Task: estimate the r²SCAN result for LiBeSb [P4/nmm].
Answer: electronic DOS in a window of about ±0.2 eV centered on the Fermi energy 0.253 states/eV per atom

Q: What does vdW-DF3-opt1 give for ordered ReSTe0.5Se0.5 [Imm2]?
A: The formation energy per atom is -0.5 eV/atom.

Task: estimate the r²SCAN result for KGaPo2 [I4/mcm].
Answer: orientationally averaged effective hole mass (harmonic average) 0.513 m_0

Task: estimate the WC result for Si3C [P3m1].
Answer: electronic DOS in a window of about ±0.2 eV centered on the Fermi energy 0.244 states/eV per atom and mean magnitude of the group velocity on the Fermi surface 5.440 10⁵ m/s

Q: What does r²SCAN give for BaSr2HfSn2O9 [P3m1]?
A: The formation energy per atom is -2.9 eV/atom.

Q: What does GGA-PBEsol give for ordered Cs2PtSTe0.5Se0.5 [Cm] (at 2 GPa) (remark: without LO-TO splitting)?
A: The highest Γ-point phonon frequency is 321 1/cm.

Q: What does GGA-PBEsol give for NiPt2Zn [P4/mmm]?
A: The atomic volume is 13 Å^3/atom.

Task: estimate the MACE-MPA-0 (machine-learned potential) result for cubic perovskite SrFeO3 [Pm-3m] (+4.5% uniaxial strain along [001]) (remark: without LO-TO splitting).
Answer: highest Γ-point phonon frequency 444 1/cm
In the lab, unstrained SrFeO3 (cubic perovskite, Pm-3m) shows a highest zone-centre phonon of 559 cm⁻¹ (300 K, far-infrared ellipsometry).

Q: What does r2SCAN+SOC give for CdZn4S2Te3 [R3m] (+1.6% biaxial strain in the (10-10) plane)?
A: The elastic strain energy is 4.000 meV atom⁻¹ and the half-trace of the in-plane stress tensor (compression negative) is 1.518 GPa.

Q: What does HSE give for Ti4ZnInN2 [P-6m2] (-3% uniaxial strain along [1-100])?
A: The computed E_g is 0.0 eV.

Task: estimate the GGA-PBEsol result for Sc4As3Te [Cmmm].
Answer: formation energy per atom -1.4 eV/atom

Q: What does HISS give for Ga4C3 [R-3m] (+0.8% biaxial strain in the (0001) plane)?
A: The computed E_g is 1.6 eV.

Q: What does TM give for WS3 [P4/ncc] (remark: doubtful: it includes the strain energy of another functional's geometry)?
A: The formation energy per atom is -0.3 eV/atom.

Task: estimate the GGA-PBEsol result for Fe3Mo3Ge2 [R32] (remark: doubtful: two programs disagree under PBEsol).
Answer: magnetization M 0.4 Bohr magnetons per atom

Task: estimate the GGA-PBEsol result for ordered Sr0.75Ca0.25Ag2 [Cm].
Answer: bulk modulus B_0 52 GPa

Q: What does HSE give for BaAg2Sn2 [I4/mmm] (+0.75% biaxial strain in the (100) plane)?
A: The atomic volume is 27 Å^3/atom.
When unstrained BaAg2Sn2 (I4/mmm) is measured, the volume is 26.26 Å³/atom (diffraction).